1. CuLuS2 (P3m1): r²SCAN computed Eg 1.63 eV
2. cesium tetrafluoroargentate(III) (I4/mcm): HSE06 computed Eg 4.07 eV
3. Lu7Na2K3O13 (Pmn21): r²SCANh computed Eg 5.18 eV
4. SmRbS2 (R-3m): HSE06 (remark: 4f levels left out) computed Eg 3.07 eV
5. Ba2SrMoO6 (P21/c): PBEsol computed Eg 2.31 eV
6. FeZrSi (Pnma): PBE computed Eg 0.00 eV
7. orthorhombic InS (Pnnm): HSE06 computed Eg 1.80 eV [observed: band gap = 2.07 eV (β, orthorhombic, indirect)]
8. Ru4LuB4 (P42/nmc): PBE computed Eg 0.00 eV [observed: Ru4LuB4 (I41/acd): band gap = 0 eV (a metal, no gap)]
9. ThPb2F8 (P4/mmm): HSE06 computed Eg 5.63 eV
10. BiLi3F6 (P21/m): HSE06 computed Eg 6.53 eV
11. Tm4SiN3 (P63/mmc): r²SCAN (remark: 4f levels left out) computed Eg 0.00 eV
12. Be2NbH9 (P422): HSE06 computed Eg 0.00 eV
13. Fe2Sr2O5 (Cmmm): HSE06 computed Eg 3.50 eV [observed: Fe2Sr2O5 (Ima2): band gap = 2.0 eV (film, optical transmission edge)]
14. NiRb2P2 (Cmcm): HSE06 with spin-orbit coupling computed Eg 1.90 eV
15. TiHfMg2N4 (R-3m): HSE06 computed Eg 1.66 eV
16. ZrThO4 (P21/m): HSE06 computed Eg 5.03 eV
17. BaZn2Sb2 (Pnma): PBE computed Eg 0.00 eV
18. lithium tetrachlorozincate (I-42m): HSE06 computed Eg 6.41 eV
19. cesium tantalate (C2/m): r²SCAN computed Eg 3.99 eV
20. BeZnO2 (Pna21): PBE computed Eg 2.85 eV
21. aluminum iodide (C2/m): r²SCAN+D4 computed Eg 2.46 eV
22. AgKSe (P63/mmc): HSE06 computed Eg 1.06 eV
23. Al2Cu9Li5Si4 (P-4m2): PBEsol computed Eg 0.00 eV
24. MnPaSi3 (I4mm): r²SCAN computed Eg 0.00 eV